DFT results

Sc₄Ba₃O₉ (R-3m) was studied in DFT-HSE06, where its calculated E_gap equals 4.98 eV.
The neutral v_O defect in W₄Bi₁₁YTe₄O₄₂ (P1) (O-rich regime) was studied in r2SCAN+U, where its formation enthalpy equals 1.48 eV.
Within DFT-r2SCAN, Ba₂B₂O₅ (Pbcn) is found to have a shear modulus G of 40 GPa and an E-modulus of 103 GPa.
Within RPA, on RPBE's structures, the (10-14) surface of CrTiN2 (R-3m) (sites: 1) is found to have an adsorption energy ΔE_ads of H at the random-phase approximation (RPA) level of 0.15 eV, an E_ads^RPA(OH) of -0.72 eV and a RPA adsorption energy of H relative to that of OH of 0.87 eV.
Within DFT-r2SCAN, Co2Ta5O14 (P42/mnm) is found to have a K0 of 207 GPa.
Within r2SCAN+rVV10, Ga₃CsTe₄ (P2/m) is found to have a K0 of 18 GPa.
PrSi₂ (I4₁/amd) was studied in DFT-r2SCAN, where its K0 equals 84 GPa.
Within DFT-r2SCAN, Ti₇HfN₈ (Fm-3m) is found to have a K0 of 291 GPa.
Within DFT-r2SCAN, Co₂ZrLuSi₂ (P2₁/m) is found to have a magnetic moment of 0.01 μ_B/atom.
Ga₃InZrHf₉C₆Sb (P3m1) was studied in DFT-r2SCAN, where its flatness of the crystal's equilibrium form equals 5.63, its area fraction of the dominant facet family in the Wulff shape equals 75 %, its weighted surface energy of the Wulff shape equals 0.66 J/m2, its energy of formation for a particle 5 nanometres in size equals -0.690 eV atom⁻¹ and its sphericity of the equilibrium crystal shape equals 0.57.
ReMoTlO₇ (Cmc2₁) was studied in r2SCAN+U+rVV10, where its magnetic moment equals 0.00 μ_B/atom.
Ta₂Ti₅Si₂N₁₀ (P-3m1) (spin-unpolarized) was studied in DFT-r2SCAN, where its atomic volume equals 10.1 A^3/atom.
AcGe3 (P63/mmc) was studied in DFT-r2SCAN, where its shear modulus G equals 32 GPa and its E-modulus equals 83 GPa.
Ho2Ni2Pb (Cmmm) was studied in DFT-r2SCAN, where its mass density equals 10.73 g/cc, its energy above the lowest-energy combination of other phases equals -3 meV/atom and its density of states at the Fermi level equals 0.58 per eV per atom.
Y₂Se₃ (Pnma) was studied in r2SCAN+rVV10, where its mass density equals 5.65 g/cc, its energy above the lowest-energy combination of other phases equals 6 meV/atom and its E_coh equals 5.54 eV atom⁻¹. When Y2Se3 (Fddd) is measured, the density is 5.13 g/cm³.
The (010) surface of LiCdTeBr (Pmn21) was studied in DFT-r2SCAN, where its E_surf equals 0.14 J/m2.
Within the study of a defect (r2SCAN, against HSE06's band edges), P on S's site in Mg2CdZnS4 (Pmn21) is found to have a mid-gap defect formation energy in the most favourable chemical-potential limit of 1.57 eV.
A (1 0 0) slab of CuK₂AsS₄ (I-4) was studied in DFT-r2SCAN, where its E_surf equals 0.24 J/m2.
calcite-type InBO₃ (R-3c) was studied in DFT-r2SCAN, where its atomic volume equals 10.5 A^3/atom. In experiments on it, the volume is 10.36 Å³/atom (296 K, diffraction).
Within r2SCAN+rVV10, NpTe3 (P21/m) is found to have a magnetic moment of 0.00 μ_B/atom.
A neutral O vacancy in Mn5Sc3Ti4O16 (P2/m) (O-rich) was studied in DFT-r2SCAN, where its formation enthalpy equals 5.38 eV.
ZnSiN₂ (P-4m2) was studied in DFT-HSE06, where its calculated E_gap equals 4.12 eV.
Sr4Cu(AsO4)3 (I-42d) was studied in DFT-r2SCAN, where its shear modulus G equals 37 GPa and its E-modulus equals 93 GPa.
Within DFT-r2SCAN, MgNi3C (Pm-3m) is found to have a calculated E_gap of 0.00 eV. Experiment gives it a band gap of 0 eV (a metal, no gap).